Calculated properties

| Formula | Space group | System | Theory | Remark | Result | experiment |
|---|---|---|---|---|---|---|
| CeO2 | I41/amd | (100) surface, 8.5 Å film | MACE-MPA-0 (machine-learned potential) | - | surface energy 0.60 J/m2 | CeO2 (Fm-3m): mean surface energy 0.86 J/m² (surface enthalpy, hydrated surface, averaged over facets, calorimetry on nanoparticles) |
| C54 Si2Ti(001) | No. 70 | 4.2 Å thin film | PW91 | - | density of states within about 0.2 eV of the Fermi level 0.755 states/eV per atom | - |
| ordered Ga0.5Al0.5N(11-20) | No. 156 | 6.3 Å thin film | HSE06@PBE | - | ionization potential 6.75 eV | - |
| NiAs-type PV | - | - | PBEsol | - | lattice constant a 3.094 Å; lattice constant c 6.269 Å; density 5.234 g/cm³; mean distance to the nearest neighbour 2.377 Å; shortest distance between two atoms 2.377 Å | a = 3.18, c = 6.22 Å (powder X-ray diffraction), density 4.7 g/cm³ (NiAs type, 298 K) |
| B2Y | - | thin (11-20)-oriented layer, around 12 angstroms thick, outermost yttrium swapped out for hafnium | PBEsol | - | theoretical band gap 0.00 eV | - |
| MoSeTe | No. 164 | free-standing 2D crystal, thickness of 4 layers | PBE+D3(BJ) | - | theoretical smallest direct gap 1.304 eV | - |
| Sc2Sb2Se3STe2 | - | sheet | PET-MAD-S 1.6 (machine-learned potential) | - | energy of mixing from ScSbSe2Te and ScSbS2Te as such sheets -20.40 meV/atom | - |
| GaBNAs | P-6m2 | - | PBEsol+D3(BJ) | - | volume 15.3 Å³/atom | - |
| B2NbTi | No. 38 | neutral Nb vacancy defect, supercell size: 28 atoms | r²SCAN | - | mean outward shift of the defect site's first shell of neighbours 0.030 Å; largest shift of a host atom 0.093 Å | - |
| Ni | - | thin (111)-oriented layer, around 14 angstroms thick, outermost nickel swapped out for ruthenium | LDA | - | mean distance to the nearest neighbour 2.422 Å; height between the outermost atoms 12.12 Å; distance from a replaced site to the nearest atom of the rest of the film 2.509 Å | - |
| GeS2 | P42/nmc | - | PBE+D3(BJ) | - | theoretical band gap 1.11 eV | GeS2 (phase not stated): band gap 3.4 eV |
| B2NP | R3m | (11-20) surface, 10.2 Å film | MS2 | - | theoretical band gap 0.30 eV | - |
| body-centered cubic Nb | - | neutral vacancy, 32-atom simulation cell, with respect to the elemental phases | PBE | - | formation energy 2.60 eV | Nb (bcc, Im-3m): vacancy formation energy 2.65 eV |
| K2SiF6 | - | (110) film, about 12 Å thick, with Br for the outermost F | LDA | - | electron affinity 2.89 eV | - |
| ThCr2Si2-type As2BaPd2(100) | - | 8.9 Å thin film | PBEsol | - | work function 3.70 eV | - |
| lonsdaleite Ge | - | - | r²SCAN | doubtful: the gap is so narrow that the bands may be crossed or inverted | theoretical smallest direct gap 0.070 eV | - |